Calculated properties

[BEEF-vdW] trigonal KRb3S4Tl4 in P3m1, #156: volume = 36.8 Å³ per atom
[DFT (LDA)] rhombohedral GaIn4P2Sb3 in R3m, #160, biaxially strained by +2% in the (0001) plane: volume = 29.7 Å³ per atom
[DFT (r2SCAN)] Al4NAs2P in R3m: volume = 18.9 Å³ per atom
[GFN1-xTB (tight binding)] rhombohedral CGeSi8 in R3m, #160: volume = 20.0 Å³ per atom
[DFT-PBEsol] tetragonal HfNiSi2 in P4/nmm, #129: volume = 14.5 Å³ per atom
[PET-OMAD-S (machine-learned potential)] Cd4S2SeTe in R3m, +0.75% uniaxial strain along [1-100]: volume = 27.8 Å³ per atom
[hybrid DFT (HSE06)] orthorhombic O4PbZn2 in Cmmm, #65: volume = 12.6 Å³ per atom
[MACE-MPA-0 (machine-learned potential)] BaRhAg2 in R-3m: volume = 26.0 Å³ per atom
[hybrid DFT (HSE06)] tetragonal As4MgSn2Zn in I-4, #82: volume = 26.5 Å³ per atom
[DFT-PBEsol] orthorhombic NbPt2 in Immm, #71, biaxially strained by +0.8% in the (001) plane: volume = 15.7 Å³ per atom; vs experiment: unstrained NbPt2 (Immm): volume 15.60 Å³/atom (diffraction)
[DFT (r2SCAN)] zinc-blende beryllium sulfide in F-43m, #216: volume = 14.4 Å³ per atom
[DFT (r2SCAN)] rhombohedral MoO12Y6 in R-3, #148: volume = 13.5 Å³ per atom